Simulation summary

PET-OMat-S (machine-learned potential) gives TiInAs2 (space group P3m1, #156) a V/N of 27.1 Å3/atom.
In experiments on BAs (F-43m), the volume is 13.63 Å³/atom (diffraction). GFN1-xTB (tight binding) gives wurtzite BAs a V/N of 13.1 Å3/atom.
PBE+D3(BJ) gives WZrSe2Te2 (space group P3m1, #156) a V/N of 23.5 Å3/atom.
MACE-MPA-0+D3(BJ) (machine-learned potential) predicts that Hg2K2AsSb (space group P-6m2, #187) has a V/N of 31.1 Å3/atom.
PBEsol gives Mg2SSe (space group P3m1, #156) (under 4 GPa) a V/N of 23.1 Å3/atom.
r2SCAN predicts that SnSi7 (space group Pmm2, #25) has a V/N of 21.7 Å3/atom.
r2SCAN predicts that Nb2TaAsO10 (space group Pm, #6) has a V/N of 13.3 Å3/atom.
rev-vdW-DF2 predicts that SnSi2O6 (space group C2, #5) (ε_[001] = +2%, uniaxial) has a V/N of 13.9 Å3/atom.